First-principles data

Q: What does SevenNet-l3i5 (machine-learned potential) give for Sc4WRu5 (P4/mmm)?
A: The heat of formation is -0.5 eV/atom.

Task: estimate the r²SCAN result for SrMgAl2Si2 (P-3m1).
Answer: heat of formation -0.2 eV/atom

Q: What does PET-OMat-S (machine-learned potential) give for orthorhombic YPdAl?
A: The heat of formation is -0.9 eV/atom.

Task: estimate the PBEsol result for Cs2SnPbSe6 (P1).
Answer: heat of formation -0.6 eV/atom

Q: What does r²SCAN give for BaScCuSe3 (P21/m)?
A: The heat of formation is -1.7 eV/atom.

Task: estimate the HSE06 result for Rh3In3Ga (R-3m).
Answer: heat of formation -0.6 eV/atom

Q: What does HSE06 give for MgGe2O5 (C2/c)?
A: The heat of formation is -2.0 eV/atom.

Task: estimate the SCAN result for BeAg2SnTe2S2 (C2) (remark: doubtful: it includes the strain energy of another functional's geometry).
Answer: heat of formation -0.3 eV/atom

Task: estimate the PBEsol result for CaLa3Pt2 (Pmc21).
Answer: heat of formation -0.8 eV/atom

Q: What does HSE06 give for cubic Y2O3 (Ia-3) (remark: doubtful: it includes the strain energy of another functional's geometry)?
A: The heat of formation is -3.7 eV/atom.
In the lab, Y2O3 (Ia-3) shows a formation enthalpy of -1905 kJ/mol (cubic, thermochemical tables).

Task: estimate the r2SCAN+D3(BJ) result for LuBiO2 (R-3m) (remark: doubtful: it includes the strain energy of another functional's geometry).
Answer: heat of formation -2.6 eV/atom

Task: estimate the r²SCAN result for Mn2Al5Ga (Pnnm) (remark: doubtful: it includes the strain energy of another functional's geometry).
Answer: heat of formation -0.1 eV/atom

Q: What does r²SCAN give for Bi2Se3O10 (C2/c)?
A: The heat of formation is -1.0 eV/atom.

Q: What does r²SCAN give for Pt4SeS3 (Pm-3m) (remark: doubtful)?
A: The heat of formation is 0.0 eV/atom.

Task: estimate the r²SCAN result for Au3Ag2In2 (C2/m) (remark: doubtful: it includes the strain energy of another functional's geometry).
Answer: heat of formation -0.1 eV/atom

Q: What does HSE06 give for K2ZrCl4Br2 (I4/m)?
A: The heat of formation is -2.0 eV/atom.

Q: What does AM05 give for manganese(II) nitride (Mn3N2) (R-3c) (remark: doubtful: it includes the strain energy of another functional's geometry)?
A: The heat of formation is -0.3 eV/atom.
As measured, Mn3N2 (I4/mmm) has a formation enthalpy of -194 kJ/mol, or -0.403 eV per atom (give or take 0.016, for the composition Mn₃N₁.₉₅, by oxide melt solution calorimetry).

Q: What does PBEsol give for La4Pt3AuGe8 (Cm)?
A: The heat of formation is -0.9 eV/atom.

Q: What does MS-B86bl give for Ca3Zn2As4 (C2/m) (remark: doubtful: it includes the strain energy of another functional's geometry)?
A: The heat of formation is -0.8 eV/atom.

Task: estimate the HSE06 result for PbSbO2I (Cmcm).
Answer: heat of formation -1.1 eV/atom

Q: What does PBEsol give for K7RbPd4S4Se4 (P1)?
A: The heat of formation is -0.9 eV/atom.

Task: estimate the PBEsol result for SrAu2Cu (R-3m).
Answer: heat of formation -0.4 eV/atom

Task: estimate the PBEsol result for V2MoPd (P4/mmm).
Answer: heat of formation -0.1 eV/atom

Task: estimate the AM05 result for Ti4Ta2C5 (C2/m) (remark: doubtful: it includes the strain energy of another functional's geometry).
Answer: heat of formation -0.9 eV/atom

Q: What does SevenNet-l3i5 (machine-learned potential) give for Ca2AsH (P4/nmm)?
A: The heat of formation is -1.0 eV/atom.

Q: What does PBEsol give for B12SbP (R3m)?
A: The heat of formation is -0.1 eV/atom.

Q: What does HSE06 give for InBi2Se4 (Pbam) (remark: doubtful: it includes the strain energy of another functional's geometry)?
A: The heat of formation is -0.3 eV/atom.

Q: What does PET-OMat-S (machine-learned potential) give for RuPt (R-3m)?
A: The heat of formation is 0.1 eV/atom.

Task: estimate the r2SCAN+D3(BJ) result for Li2TeI6 (R-3).
Answer: heat of formation -1.0 eV/atom

Q: What does MACE-MPA-0 (machine-learned potential) give for Cs3RbSc4S8 (R3m)?
A: The heat of formation is -1.7 eV/atom.

Q: What does HSE06 give for Sr2Pd3ZnSi4 (P-4m2)?
A: The heat of formation is -0.7 eV/atom.

Task: estimate the mBEEF result for Hf3Nb3Pd4Al6 (Amm2) (remark: doubtful: it includes the strain energy of another functional's geometry).
Answer: heat of formation -0.5 eV/atom